Simulation summary

formula	symmetry	case	theory	remark	result	lab value
In2Ga2S5Se	C2	-	MVS	doubtful: the run may have ended in a false, metastable or unconverged electronic or spin state	computed smallest direct gap 1.456 eV	-
Rb2MnPbS4	I-42m, #121	-	SevenNet-l3i5 (machine-learned potential)	not the ground state; doubtful: this method may have relaxed the cell to another structure than the given one	highest Gamma-point phonon wavenumber of the calculated cell 325.1 cm-1	-
Ba2PdCu	R3m	-	HISS	without LO-TO splitting	highest phonon wavenumber at q = 0 (without LO–TO splitting) 144 cm-1	-
MgZnTe2	P-4m2, #115	biaxial ε∥ = +1%, (100) plane	DFT (r2SCAN)	-	computed smallest direct gap 1.999 eV	-
YAuO2	R-3m, #166	-	DFT (r2SCAN)	-	effective mass of electrons 0.42 mₑ	-
BaSrCa2As2O	I4mm	on the lattice of BaSrCa2Sb2O	DFT (r2SCAN)	without LO-TO splitting	highest phonon wavenumber at q = 0 (without LO–TO splitting) 310 cm-1	-
GeS2	Pna21	-	DFT-LDA	-	computed smallest direct gap 2.051 eV	-
BaCu2BP	I4mm, #107	-	DFT (PBEsol)	-	bulk modulus K 77 GPa	-
Y2ScAlO6	R-3, #148	-	DFT (PBEsol)	-	volume 11.2 Å^3/atom	-
SrMgSb	I4/mmm	at 4 GPa	SOGGA	-	computed energy band gap 0.00 eV	-
HfRuTe	F-43m	-	PET-MAD-S 1.6 (machine-learned potential)	without LO-TO splitting	highest phonon wavenumber at q = 0 (without LO–TO splitting) 199 cm-1	-
Nb5Ga	P2/m	-	optPBE-vdW	-	computed energy band gap 0.00 eV	-
Ba2Au	Amm2	-	DFT (r2SCAN)	-	DOS within ~0.2 eV of EF 0.827 states/eV per atom; mean Fermi velocity ⟨vF⟩ 3.596 10⁵ m/s; unscreened plasma energy averaged over polarisation directions 2.915 eV; direction-averaged ρλ 26.61 10⁻¹⁶ Ω m²	-
K4SeS3	P3m1, #156	-	DFT (r2SCAN)	-	effective mass of electrons 0.63 mₑ	-
Zr4AgCu	Cmmm, #65	-	DFT (PBEsol)	-	DOS within ~0.2 eV of EF 0.661 states/eV per atom; isotropic shear modulus μ (Hill approximation) 42.92 GPa; modulus of elasticity (Hill average) 114.6 GPa; unscreened plasma energy averaged over polarisation directions 4.011 eV; direction-averaged ρλ 14.64 10⁻¹⁶ Ω m²; Poisson's ratio (Hill) 0.335	-
HoCo3B2	P6/mmm	+1.5% uniaxial strain along [11-20]	DFT (PBEsol)	-	computed energy band gap 0.00 eV	-
AuSnSb2	Cmmm, #65	at p = 2 GPa	PET-OMat-S (machine-learned potential)	-	lowest zone-centre optic mode frequency (negative when imaginary) 57.68 cm-1	-
Au2LiZn4	R-3m, #166	-	PET-MAD-S 1.6 (machine-learned potential)	-	elastic stiffness constant C44 3.38 GPa; Poisson's ratio (Hill) 0.412; longitudinal sound speed in the polycrystalline material 2.861 km/s; transverse elastic wave velocity in the polycrystal 1.104 km/s; Debye temperature (elastic) 147.6 K	-
BeZnGe2As4	I-4, #82	ε_[110] = +1%, uniaxial	MN12-SX	-	computed energy band gap 0.95 eV	-
NaMgRhH6	F-43m, #216	-	MACE-MPA-0 (machine-learned potential)	-	longitudinal sound speed in the polycrystalline material 5.383 km/s; transverse elastic wave velocity in the polycrystal 3.106 km/s; Debye temperature (elastic) 495.1 K	-
HfTa2CN2	Immm, #71	-	DFT (r2SCAN)	-	crystallographic density Dx 14.35 g/cm3; average nearest-neighbor distance 2.192 Å; unit cell dimension a 3.172 Å; b 4.468 Å; cell length c 9.476 Å; average Ta-site bond length (6 nearest neighbors) 2.228 Å	-
Lu2OSeF2	R-3m, #166	biaxial ε∥ = +2%, (11-20) plane	DFT (r2SCAN)	-	volume 15.1 Å^3/atom	-
Pb3SnS2Se2	Cmmm, #65	at p = 2 GPa	DFT (PBEsol)	without LO-TO splitting	highest phonon wavenumber at q = 0 (without LO–TO splitting) 225 cm-1	-
Li2SiO3	Cc, #9	-	DFT-LDA	-	effective mass of electrons 0.56 mₑ	-
AgHg2AlO4	I-42m	-	DFT (r2SCAN)	without LO-TO splitting	highest phonon wavenumber at q = 0 (without LO–TO splitting) 701 cm-1	-
D1a WNi4	-	-	hybrid DFT (HSE06)	-	E_f 0.06 eV per atom	-
alpha-AgGaO2	R-3m, #166	ε_[0001] = -2%, uniaxial	DFT (r2SCAN)	-	volume 11.9 Å^3/atom	unstrained AgGaO2 (Pna21): volume 13.59 Å³/atom (293 K, diffraction)
stannite Cu2CdSnSe4	I-42m, #121	-	DFT (r2SCAN)	without LO-TO splitting	highest phonon wavenumber at q = 0 (without LO–TO splitting) 228 cm-1	-
MgTe	P42/mnm, #136	at p = 2 GPa	hybrid DFT (HSE06)	-	computed energy band gap 3.46 eV	MgTe (F-43m) at ambient pressure: band gap 3.6 eV
W3Nb	Pmm2, #25	-	DFT (r2SCAN)	doubtful	DOS within ~0.2 eV of EF 0.689 states/eV per atom	-
SrZrF6	Fm-3m	-	DFT-LDA	-	bulk modulus K 60 GPa	-
LiBaBO3	C2/m	-	DFT (r2SCAN)	-	E_f -2.75 eV per atom	-